Computed values

Q: What does HSE06 give for ordered In₀.₇₅Ga₀.₂₅As (Amm2, #38)?
A: The volume is 28.4 Å³ per atom.

Q: What does PBEsol+D3(BJ) give for CsHgN₃O₆ (R3, #146) (-4.5% biaxial strain in the (0001) plane) (remark: doubtful)?
A: The hole mass (harmonic mean over directions) is 1.228 m_e.

Q: What does PBEsol give for ZrSiO₄ (Cmmm, #65) (remark: without LO-TO splitting)?
A: The highest zone-center phonon frequency is 833 cm⁻¹.
As measured, ZrSiO4 (zircon, tetragonal, I41/amd) has a highest zone-centre phonon of 1008 cm⁻¹ (Raman spectroscopy).

Q: What does SevenNet-l3i5+D3(BJ) (machine-learned potential) give for LiScO2 (R-3m)?
A: The elastic constant C11 is 220.8 GPa, the elastic constant C12 is 70.87 GPa, the elastic constant C13 is 36.32 GPa, the elastic constant C33 is 285.2 GPa and the elastic constant C44 is -21.61 GPa.

Q: What does PET-OMat-S (machine-learned potential) give for WMo₂Ni₂ (I4mm, #107)?
A: The volume is 13.8 Å³ per atom.

Task: estimate the rev-vdW-DF2 result for As2SeS2O2 (C2/c).
Answer: computed band gap 0.33 eV

Q: What does HSE06 give for Pt₅Ag (P6̄2m, #189)?
A: The density of states within about 0.2 eV of the Fermi level is 1.205 states/eV per atom.

Task: estimate the MACE-MPA-0 (machine-learned potential) result for PdCo3 (P-6m2) (remark: without LO-TO splitting).
Answer: highest zone-center phonon frequency 245 cm⁻¹

Q: What does PBEsol give for Ta5Co (P4/mmm)?
A: The lowest optical phonon at the zone centre (negative if imaginary) is 60.81 cm⁻¹.

Q: What does HSE06+D3 give for C₈H₉NOS (P1̄, #2)?
A: The computed band gap is 4.59 eV.

Task: estimate the HSE12 result for ordered Cs₁.₅Rb₀.₅IrClBr₅ (Pmm2, #25) (at 4 GPa).
Answer: largest spin moment on one atom 0.754 μB

Q: What does r2SCAN+rVV10 give for Ga2AlN2Sb (P63mc) (at 1.5 GPa) (remark: doubtful)?
A: The density of states within about 0.4 eV of the Fermi level is 0.177 states/eV per atom.

Task: estimate the r²SCAN result for Sr₂YScCu₄Zn₄ (C2/m, #12) (remark: doubtful: the result may have an error that comes from the set-up or the analysis).
Answer: mean distance from the Cu site to its first shell of neighbours 2.662 Å

Task: estimate the PBEsol result for LuNiSi₂ (Cmcm, #63).
Answer: volume 14.8 Å³ per atom

Q: What does evGW@r2SCAN give for Sr2Pb3O8 (C2/m)?
A: The computed smallest direct gap is 3.171 eV.

Q: What does PBEsol give for CuZrN₂ (P3m1, #156)?
A: The bulk modulus is 199 GPa.